non-SCC DFTB+LJ (tight binding) run on BN [P63/mmc], +1.2% biaxial strain in the (0001) plane finished: calculated direct band gap = 3.452 eV; vs expt.: BN (hexagonal (layered), P63/mmc): smallest direct gap 6.42 eV (film, 300 K, photocurrent excitation spectroscopy)
HSE06@PBE run on 19H-SiC, ε_biax = +0.5% in the (101̄0) plane finished: calculated direct band gap = 4.145 eV; vs expt.: unstrained SiC (3C, F-43m): smallest direct gap 6.0 eV (298 K)